Calculated properties

Crystal; Symmetry; System; Theory; Remark; Result; lab value
Yb2Ni12P7; P-6; -; BLYP; -; E_f -0.58 eV atom⁻¹; -
cubic Hf3N4; I-43d; -; PBEsol, Reuss's bound at 300 K, on the crystal relaxed again in that; -; B_0 236 GPa; bulk modulus 227 GPa (cubic (c-Hf3N4))
Tl6SeI4; No. 128; r2SCAN+rVV10 optimized structure; CAM-B3LYP; -; calculated smallest valence-to-conduction band separation at the same k-point 4.24 eV; band gap 1.86 eV (tetragonal, direct)
rutile-type MnF2; -; -; HSE06+D3; D3 may have made this false; B_0 96 GPa; bulk modulus 89.1 GPa (rutile, 293 K, isothermal, Hill average of single-crystal constants, pulse ultrasonic)
alpha-Gd; -; -; rVV10; -; "polycrystalline shear modulus G 23.1 GPa; E_iso 57.5 GPa; ν_iso 0.246; elastic stiffness constant C11 71.7 GPa; elastic stiffness constant C12 25.4 GPa; elastic stiffness constant C13 17.3 GPa"; shear modulus 22.3 GPa (low reliability), Young's modulus 56 GPa, Poisson's ratio 0.259 (polycrystal, 295 K), C11 67.8 GPa (single crystal), C12 24.99 GPa (hexagonal, single crystal, 298 K), C13 20.73 GPa (single crystal, 300 K)
CaSnSiO5; C2/c; -; AM05; -; calculated smallest valence-to-conduction band separation at the same k-point 3.54 eV; -
CeVO4; I41/amd; -; optB86b-vdW; -; "elastic stiffness constant C33 285 GPa; elastic stiffness constant C44 39.3 GPa; elastic stiffness constant C66 10.4 GPa"; -
intermetallic LuCo3; No. 166; -; PBE+D3; -; "spin contribution to the Lu magnetic moment 0.15 μB; spin contribution to the Co magnetic moment 1.50 μB"; -